First-principles data

## GeTa2O6 (C2/c)
MPB, on r2SCAN with the gap of HSE06 results
minimum waveguide pitch (two guides, λ = 532 nm): 662 nm

## (101̄) wollastonite-type CaGeO₃ surface
r²SCAN results
IP: 6.0 eV

## LiBO₂ (R3̄c, No. 167)
HSE results
theoretical electronic band gap: 6.3 eV
measured: LiBO2 (P21/c): optical gap = 7.56 eV (vacuum-UV transmission cutoff)

## MoRuB4 (P-6m2), (20-21) surface
r²SCAN results
γ_surf: 2.8 J m⁻²

## (NO)(SO2)(BF4) (P1)
the Bethe-Salpeter equation for an X-ray absorption spectrum (on r2SCAN's bands) results
X-ray absorption cross section at the first maximum of the nitrogen K edge from the Bethe–Salpeter equation: 15.98 Mb

## CsSrAsO₃ (P2₁/c, No. 14)
r²SCAN results
magnetic moment: 0.0 μB per atom

## BeSiO₃ (Ibam, No. 72), temperature: 300
Boltzmann equation in r2SCAN results
BTE-calculated mean phonon thermal conductivity κph at 300 K using the r²SCAN functional: 31.49 W/m-K
lattice thermal conductivity along the least conductive direction at 300 K (r2SCAN): 25.9 W/m-K
highest-to-lowest directional ratio of lattice thermal conductivity κl at 300 K obtained by solving the BTE with r2SCAN force constants: 1.48
mean relative phonon linewidth at 300 K (BTE, r2SCAN): 0.81 %
r2SCAN BTE coherent share of κ_lat at 300 K: 1.56 %

## BiS₂ (C2/m, No. 12), wavelength: 530, thickness: 500, diameter: 5, bias: 0, gap: HSE06, bands: semilocal
AMSET (on r2SCAN's bands) results
electron mobility (μe) in the PD: 67.0 cm²/Vs
hole mobility in the photodiode: 17.0 cm²/Vs